Q: What does r²SCAN give for the (010) ordered Cd0.5Zn0.5Te surface [No. 8] (thickness t = 8.8 Å)?
A: The calculated bandgap energy is 2.0 eV.

Task: estimate the GGA-PBEsol result for the (110) CoNiB2 surface [No. 38] (thickness t = 4.1 Å) (remark: doubtful: the gap is so narrow that the bands may be crossed or inverted).
Answer: calculated minimum direct energy gap 0.083 eV

Task: estimate the GGA-PBE result for the (110) surface of CoCuAl2 [P4/mmm] (6.1 Å film).
Answer: γ_surf 1.6 J m⁻²

Q: What does GGA-PBE give for Zr substituting for Ta in AlB2-type TaB2 [P6/mmm] (under +0.75% of biaxial strain in the (0001) plane, 1 in 8)?
A: The substitution energy is -1.2 eV.

Q: What does GGA-PBEsol give for Ta2W2Mo [No. 8]?
A: The heat of formation is -0.1 eV per atom.

Task: estimate the PBEsol+D3(BJ) result for the point defect Al_Ga (site 2 of 2) in ordered In0.5Ga0.5Se [No. 156] (sublattice concentration 1/8).
Answer: calculated largest gap near E_F 0.347 eV and calculated highest occupied to lowest unoccupied eigenvalue gap 0.347 eV

In experiments on LiNbO3 (R-3), a = 5.212, c = 14.356 Å (diffraction).
Task: estimate the GGA-PBEsol result for ilmenite-type LiNbO3 [R-3].
Answer: lattice parameter along the a axis 5.195 Å and unit-cell parameter c 14.17 Å

Q: What does PET-OMat-S (machine-learned potential) give for the (100) Hg5S2Se2Te surface [No. 44] (thickness t = 6.5 Å)?
A: The γ_surf is 0.1 J m⁻².

Task: estimate the PW91 result for FeSb2 [Pnnm] (remark: doubtful).
Answer: mean density of states in a window of roughly ±0.2 eV centred on E_F 0.446 states/eV per atom

Q: What does PBE+D3 give for a sheet of In2Te5 [Cmc21] (2 layers)?
A: The conduction band minimum below the vacuum level is 4.1 eV.

Task: estimate the GGA-PBEsol result for K2PtH4 [No. 139].
Answer: lattice parameter along the a axis 5.669 Å and unit-cell parameter c 7.658 Å

Q: What does GGA-PBEsol give for a neutral C interstitial in WMo3N4 [P-3m1] (32-atom cell, from the pure elements)?
A: The formation enthalpy is 4.5 eV.

Q: What does HSE06@PBE give for the (100) alpha-PbO2-type GeO2 surface (thickness t = 8.7 Å)?
A: The conduction band minimum below the vacuum level is 6.3 eV.

Task: estimate the BLYP result for the (010) NiCuAl2 surface [No. 8] (thickness t = 5.8 Å).
Answer: work function φ 3.5 eV

Task: estimate the DFT-LDA result for a thin (100)-oriented layer of Cu3Sb (ca. 9 Å thick).
Answer: work function φ 4.6 eV

Task: estimate the GGA-PBE result for the (11-20) ordered Ta0.5Nb0.5C surface [No. 187] (thickness t = 9.3 Å).
Answer: work function φ 4.1 eV

Task: estimate the GGA-PBEsol result for the (100) Mn2Sb surface [No. 129] (thickness t = 7.7 Å) (remark: not the ground state; doubtful: the cells may differ in a second way, such as a distortion that only some of them made, so their differences needn't come from the stated change).
Answer: mean density of states in a window of roughly ±0.2 eV centred on E_F 0.883 states/eV per atom, DOS spin polarization near E_F -10.23 % and highest spin magnetic moment among all atomic sites 3.335 μ_B

Task: estimate the vdW-DF-C09 result for the (010) ordered TiSi0.5Ge0.5 surface [No. 65] (thickness t = 6.5 Å).
Answer: work function φ 3.5 eV

Task: estimate the PBE0@PBE result for the point defect Zn_Cd⁰ in ordered Zn0.25Cd0.75S [No. 215] (32-atom simulation cell).
Answer: calculated largest gap near E_F 2.844 eV and calculated highest occupied to lowest unoccupied eigenvalue gap 2.844 eV

Task: estimate the PBE0 result for ellisite (Tl3AsS3) [R3m].
Answer: calculated bandgap energy 2.2 eV

Q: What does PET-OMat-S (machine-learned potential) give for Fe3CoNi2 [No. 47]?
A: The B_0 is 157 GPa.

Task: estimate the PW91 result for the (101) BaCo2As2 surface [No. 139] (thickness t = 3.7 Å).
Answer: work function φ 3.9 eV

Task: estimate the PET-OMat-S (machine-learned potential) result for a neutral Cd vacancy in ZnCdSe2 [R3m] (28-atom cell, from the pure elements).
Answer: formation enthalpy 3.0 eV

Q: What does GGA-PBEsol give for the (010) AuAlAsBr surface [No. 9] (thickness t = 22.8 Å)?
A: The ionisation energy is 5.2 eV.

Q: What does PBE+D3(BJ) give for a two-dimensional structure of Pd3P2S8 [No. 164] (N = 3 layers)?
A: The ionisation energy is 6.2 eV.

Task: estimate the SevenNet-0 (machine-learned potential) result for the (001) beta-TaNO surface (thickness t = 10.2 Å).
Answer: γ_surf 1.5 J m⁻²

Task: estimate the GGA-PBEsol result for the point defect V_Ti⁰ in Pb3ZrTi2O9 [No. 35] (30-atom simulation cell).
Answer: mean outward relaxation of the nearest neighbours around the defect 0.301 Å and maximum host-atom displacement 1.154 Å

Experimentally, CdSe (P63mc) has an electron affinity of 4.95 eV (approximate value).
Q: What does GGA-PBE give for the (110) cubic CdSe surface [No. 216] (thickness t = 8.6 Å)?
A: The conduction band minimum below the vacuum level is 4.1 eV.

Task: estimate the PBE+D3 result for a two-dimensional structure of ordered AlSe0.5S0.5 [No. 186] (1 ML).
Answer: calculated minimum direct energy gap 2.707 eV

Q: What does GGA-PBE give for the (110) FeAl surface [No. 221] (thickness t = 8.2 Å)?
A: The work function φ is 4.6 eV.

In experiments on the (110) surface of ZnSe (F-43m), the ionisation energy is 6.82 eV ((110) face, photothreshold).
Q: What does GGA-PBEsol give for the (110) cubic ZnSe surface (thickness t = 10.0 Å)?
A: The ionisation energy is 5.7 eV.

Q: What does PBE+D3(BJ) give for a two-dimensional structure of ordered InSe0.5S0.5 [No. 160] (1 ML) (remark: doubtful)?
A: The conduction band minimum below the vacuum level is 4.5 eV.